optB88-vdW run on Cd7S4Se3 in No. 160 finished: heat of formation = -0.71 eV atom⁻¹
PBE+D3(BJ) run on copper gallium sulfide CuGa5S8 in No. 111, on the lattice of CuGa5Se8 finished: calculated energy band gap = 0.68 eV [observed: CuGa5S8 (amorphous): band gap 2.0 eV (film, spray pyrolysis)]
DFT-PBE run on CaCdAsBr in No. 25, at 1 GPa (remark: doubtful) finished: directional harmonic mean hole mass ⟨1/m_h*⟩⁻¹ = 1.864 m₀
DFT-PBEsol run on Sn3Si4C5Ge2 in No. 8, -1.6% biaxial strain in the (001) plane finished: mean density of states in a window of roughly ±0.4 eV centred on E_F = 0.171 states/eV per atom, strain energy per atom = 5.849 meV/atom, mean in-plane normal stress in the tension-positive convention = -3.859 GPa
DFT-r2SCAN run on Ba3Ti2SnO9 in Cmmm, +2.25% shear strain between [010] and [100] (remark: doubtful) finished: average electron effective mass = 1.53 m₀
DFT-PBEsol run on barium lanthanum vanadium oxide Ba2LaVO6 in No. 87 (remark: doubtful) finished: average electron effective mass = 0.96 m₀
GW (G0W0 from PBEsol) run on Sn2S3Se in No. 156 finished: calculated energy band gap = 1.16 eV
WC run on titanium platinum silicide TiPt3Si4 in No. 6, -2.25% biaxial strain in the (001) plane, other dimensions held finished: mean density of states in a window of roughly ±0.2 eV centred on E_F = 0.552 states/eV per atom
DFT-PBE run on copper gallium aluminum oxide Cu2GaAlO4 in No. 164, +2% uniaxial strain along [0001], other dimensions held finished: calculated energy band gap = 1.21 eV [observed: unstrained CuAl0.5Ga0.5O2 (alloy, R-3m): band gap 2.84 eV (optical absorption)]
PET-MAD-S 1.6 (machine-learned potential) run on SnSi3 in Fmm2 (remark: without LO-TO splitting) finished: highest-frequency Γ mode without LO–TO splitting = 463 cm-1
DFT-PBEsol run on potassium gold arsenide K2AuAs in No. 63, -2% biaxial strain in the (001) plane finished: longest Au–neighbour distance in the first coordination sphere = 2.487 Å, strain along the (001) plane normal = 1.937 %
DFT-PBE run on hafnium tungsten nitride HfWN2 in No. 187 finished: heat of formation = -0.78 eV atom⁻¹
DFT (LDA) run on indium aluminum oxide In3AlO6 in No. 8 finished: average electron effective mass = 0.16 m₀
DFT-r2SCAN run on BaSrSnPbO6 in No. 25 (remark: doubtful) finished: cell volume per atom = 14.6 Å³ per atom
DFT-r2SCAN run on tantalum niobium nitride TaNb2N3 in No. 8, -1.6% biaxial strain in the (001) plane finished: longest Nb–neighbour distance in the first coordination sphere = 2.266 Å, strain along the (001) plane normal = 0.970 %
DFT-PBE run on LiICl2 in R-3m finished: directional harmonic mean hole mass ⟨1/m_h*⟩⁻¹ = 1.722 m₀